When unstrained CdSe (P63mc) is measured, the volume is 28.05 Å³/atom (diffraction). We ran PBE+D4 on zinc-blende CdSe (space group F-43m) (+1.5% biaxial strain in the (111) plane) and found that its volume is 29.3 Å³ per atom. We ran EAM (force field) on Mg₂Cu (space group P6₂22) (-1% [1-100] uniaxial strain) (remark: doubtful: it relaxed to a cell whose proportions differ from the given one's by over 8%) and found that its energy relative to the unstrained cell is 0.251 meV/atom and its uniaxial stress, positive in tension is -0.409 GPa. When WMo₂ (space group P-3m1) (+1% biaxial strain parallel to (0001), zero out-of-plane strain) is calculated with DFT (r2SCAN), the density of states within about 0.2 eV of the Fermi level is 0.508 states/eV per atom, the mean Fermi velocity is 7.835 10⁵ m/s, the energy relative to the unstrained cell is 5.976 meV/atom and the mean in-plane stress, positive in tension is 6.363 GPa. When elemental selenium (space group C2/m) (under an applied pressure of 1.5 GPa) is calculated with DFT (PBE) (remark: doubtful), the density of states within about 0.2 eV of the Fermi level is 0.175 states/eV per atom.